| crystal | symmetry | functional | remark | enthalpy of formation [eV/atom] | lab value |
|---|---|---|---|---|---|
| Sn2PbSeTe2 | P3m1 | DFT (PBE) | - | -0.36 | - |
| C3Si5 | Cm | DFT (PBEsol) | - | 0.17 | - |
| Co2NiAl | Pmmm | PET-OMat-S (machine-learned potential) | - | -0.17 | - |
| CsLiPb2Br6 | P4/mmm | PET-OMAD-S (machine-learned potential) | - | -1.17 | - |
| Cd5ZnO6 | Cm | DFT (PBEsol) | - | -1.07 | - |
| Pb2AlTaO6 | P4/mmm | DFT (LDA) | - | -2.58 | - |
| Pb6SeS2Te3 | P31m | SevenNet-0 (machine-learned potential) | - | -0.40 | - |
| ScGa2AlO6 | Cm | RPBE | doubtful: it includes the strain energy of another functional's geometry | -2.37 | - |
| NiSnN2 | P3m1 | DFT (PBE) | - | 0.49 | - |
| TiO2(B) | C2/m | DFT (LDA) | doubtful: it includes the strain energy of another functional's geometry | -3.38 | TiO2 (rutile, P42/mnm): formation enthalpy -218 kcal/mol |
| Cd2Ti2P3Cl3 | C2/m | PBE+D3(BJ) | - | -0.65 | - |
| NaGaSe2 | I-42d | DFT (r2SCAN) | doubtful: it includes the strain energy of another functional's geometry | -1.02 | - |
| NaYSi2O6 | P4/mmm | DFT (LDA) | doubtful: it includes the strain energy of another functional's geometry | -3.10 | - |
| anatase HfO2 | I41/amd | DFT (r2SCAN) | doubtful: it includes the strain energy of another functional's geometry | -3.76 | HfO2 (phase not stated): formation enthalpy -1145 kJ/mol (298 K) |
| ZrTiSe4 | P21 | DFT (PBE) | - | -1.08 | - |
| γ-InSe | R3m | vdW-DF-cx | - | -0.50 | formation enthalpy -118 kJ/mol (at 298 K) |